First-principles data

According to r2SCAN+D3(BJ), HfS4Se4Ti2Zr (C2/m) has a density of 5.080 g/cm³, a mean distance to the nearest neighbour of 2.549 Å, a lattice constant a of 24.46 Å, a lattice constant b of 3.595 Å, a lattice constant c of 6.223 Å and a β of the conventional cell of 104.7 °.

According to DFT (LDA), a two-dimensional crystal of INU (P4/nmm) (number of layers: 1) has a magnetic moment of 0.67 μB per atom.

At the hybrid DFT (HSE06) level, the (11-20) surface of GaAl3P3As (P3m1) (3.9 Å film) shows a calculated band gap of 2.85 eV.

According to r2SCAN+D3(BJ), La at the Ti position (La_Ti) in 1T-S2Ti (site fraction 1/9) has a substitution energy of 0.62 eV.

According to rMS-RPBEl, a slab cut parallel to the (100) plane of CTi2 (thickness ≈ 10 Å, Ta substituted for the outermost Ti) has a density of states within about 0.2 eV of the Fermi level of 0.705 states/eV per atom.

At the DFT-PBEsol level, Cr at the Si position (Cr_Si) in MgO3Si post-perovskite (Cmcm) (with 8.33% chromium) shows a net spin moment of the cell of 2 μB and a largest spin moment on one atom of 1.725 μB.

At the SevenNet-0 (machine-learned potential) level, a neutral Ag antisite on the Ta site (Ag_Ta) in AgCo4Ta (F-43m) (24-site supercell, all Δμ = 0 relative to the elemental phases) shows a formation energy of 1.38 eV.

At the HSE03 level, a (10-11)-oriented surface of Co2CuSn4 (R-3m) (t_film = 10.5 Å) shows a calculated band gap of 0.00 eV.

At the DFT (r2SCAN) level, Pb2Sn4Se5Te (P3m1) shows a lattice constant a of 4.321 Å and a lattice constant c of 21.66 Å.

At the MS-PBEl level, the (110) surface of LiMoOsAl (F-43m) (4.3 Å film) (remark: doubtful: it includes the strain energy of another functional's geometry) shows a surface energy of 2.27 J/m².

At the DFT (r2SCAN) level, Sc4NiPt3Cu4Sn4 (P-43m) shows a volume of 16.7 Å³ per atom.

According to HSE12s, a two-dimensional crystal of Ga2Te5 (Cmc2_1) (number of layers: 2) has a calculated smallest direct gap of 1.432 eV. Measurements on Ga2Te5 (I4/m) find a smallest direct gap of 1.36 eV (film, optical absorption corrected for scattering).

According to DFT (r2SCAN), a (001)-oriented surface of AgGaOS (P2_1/c) (t_film = 11.6 Å) has a mean distance to the nearest neighbour of 2.056 Å, a distance between the film's outermost nuclei of 11.09 Å and a shortest distance between two atoms of 1.733 Å.

At the DFT (r2SCAN) level, a neutral interstitial Ar atom (Ar_i) in AlCsTe3 (P2_1/c) (40-site supercell, all Δμ = 0 relative to the elemental phases) (remark: doubtful: it includes the strain energy of another functional's geometry) shows a formation energy of 0.81 eV.

At the DFT (r2SCAN) level, C substituting for Ga in TlSe-type InGaTe2 (I4/mcm) (1 in 8) shows a substitution energy of 4.75 eV.

At the PBEsol+D3(BJ) level, AgAu (P-3m1) shows a density of states within about 0.2 eV of the Fermi level of 0.291 states/eV per atom and a mean Fermi velocity of 12.54 10⁵ m/s.

At the DFT (r2SCAN) level, CdGeK2S2Se2 (C2) shows a formation energy of -0.99 eV per atom.

At the DFT (r2SCAN) level, a neutral missing B atom (v_B) in BCaRu2Zn2 (P4/mmm) (supercell size: 24 atoms) shows a density of states within about 0.4 eV of the Fermi level of 0.792 states/eV per atom.

At the SOGGA11 level, As substituting for In in chalcopyrite CuInS2 (I-42d) (1 in 8) (remark: doubtful: it includes the strain energy of another functional's geometry) shows a substitution energy of 2.45 eV.

At the hybrid DFT (HSE06) level, Si4CSn3 (Pmm2) shows a calculated band gap of 0.00 eV.

At the hybrid DFT (HSE06) level, a (110)-oriented surface of AgGa2Sc8 (C2/m) (t_film = 13.3 Å) shows a density of states within about 0.2 eV of the Fermi level of 0.685 states/eV per atom.

At the AM05 level, Ir at the Si position (Ir_Si) in α-cristobalite O2Si (P4_12_12) (site fraction 1/8) shows a net spin moment of the cell of 3 μB and a largest spin moment on one atom of 1.749 μB.

At the PBEsol+SOC level, Fe3CoNi12 (P4/mmm) shows a density of states within about 0.4 eV of the Fermi level of 1.053 states/eV per atom, a largest spin moment on one atom of 2.849 μB and a largest orbital moment on one atom, in size of 0.110 μB.

At the vdW-DF3-opt1 level, a (100)-oriented surface of Ni2PtW (I-4m2) (t_film = 7.3 Å) shows a density of states within about 0.2 eV of the Fermi level of 0.791 states/eV per atom.